When t-hafnium oxide is calculated with DFT (PBE), the cell volume per atom is 11.4 Å³/atom. In the lab, HfO2 (P21/c) shows a volume of 11.53 Å³/atom (diffraction).